{"compound": "ordered W0.8Mo0.2", "space_group": "R-3m", "system": "vanadium dopant on a Mo site, 1 in 7", "method": "DFT (PBEsol)", "DOS within ~0.4 eV of EF [states/eV per atom]": 0.504}
{"compound": "Nb2CO", "space_group": "R-3m", "system": "(10-10) surface, 5.5 Å film", "method": "DFT (PBE)", "E_surf [J/m2]": 1.93}
{"compound": "HfTiSi4", "space_group": "Amm2", "system": "neutral Ti-on-Hf antisite, 30-atom cell", "method": "DFT (r2SCAN)", "DOS within ~0.4 eV of EF [states/eV per atom]": 0.254}
{"compound": "ordered Na1.75Li0.25Se", "space_group": "P-43m", "method": "DFT (PBE)", "static dielectric constant κ": 8.8}
{"compound": "MnBi (manganese bismuth)", "space_group": "P6_3/mmc", "system": "(10-10) facet, 14.6 Å film", "method": "DFT (PBEsol)", "DOS within ~0.2 eV of EF [states/eV per atom]": 0.549, "maximum local spin moment [μB]": 3.410}
{"compound": "ordered Si0.5Ge0.5", "space_group": "Fmmm", "method": "MS2", "remark": "doubtful", "V/N [Å3/atom]": 16.5}
{"compound": "CoSbO4(100) surface", "space_group": "I-4m2", "system": "7.8 Å film", "method": "DFT (PBE)", "workfunction [eV]": 5.57}
{"compound": "ordered InSb0.5As0.5", "space_group": "P-4m2", "method": "r2SCAN+D4", "V/N [Å3/atom]": 31.5}
{"compound": "Y2C electride", "space_group": "R-3m", "system": "(11-20) surface, 9.0 Å film", "method": "DFT (PBE)", "workfunction [eV]": 2.75, "observed": "Y2C (R-3m): work function 2.9 eV (polycrystal, photoelectron spectroscopy)"}
{"compound": "face-centered cubic ruthenium", "system": "Rh_{Ru} defect, 1 in 27", "method": "DFT (PBEsol)", "DOS within ~0.4 eV of EF [states/eV per atom]": 1.010}
{"compound": "WZ aluminum arsenide", "system": "neutral Vac_{As} defect, 36-atom cell", "method": "HSEsol", "total magnetic moment per cell [μB]": 1, "maximum local spin moment [μB]": 0.129}
{"compound": "Fe2P-type Pd2Ge", "method": "DFT (PBEsol)", "lattice parameter along the a axis [Å]": 6.673, "lattice parameter c [Å]": 3.439, "D_calc [g cm⁻³]": 10.72, "average nearest-neighbor distance [Å]": 2.520, "shortest interatomic distance [Å]": 2.469, "observed": "a = 6.712, c = 3.408 Å (Fe2P type), density 10.69 g/cm³ (Fe2P type, X-ray density)"}
{"compound": "Hf2GeN4", "space_group": "Imma", "method": "DFT (r2SCAN)", "remark": "doubtful: the cell and its end members may not have kept one structure", "formation energy referenced to the Fd-3m phases of Ge3N4 and Hf3N4 [meV per atom]": 169.1}
{"compound": "ordered In0.5Al0.5N", "space_group": "R3m", "system": "O_{N} defect (next to 1 Al and 3 In), 1 in 14", "method": "DFT (PBEsol)", "lattice parameter along the a axis [Å]": 3.295, "lattice parameter c [Å]": 16.52, "doped-site bond distance d_avg, averaged over the 4 nearest neighbours [Å]": 2.090, "relative change in volume per atom [%]": 0.383}
{"compound": "ThCo2Sn2", "space_group": "P4/nmm", "method": "SevenNet-l3i5 (machine-learned potential)", "lowest zone-center optical phonon frequency (negative if imaginary) [cm⁻¹]": -44.76}
{"compound": "TiOHCl", "space_group": "Pmm2", "method": "DFT (r2SCAN)", "DOS within ~0.4 eV of EF [states/eV per atom]": 0.199, "spin polarization near the Fermi level [%]": 56.33, "maximum local spin moment [μB]": 1.537}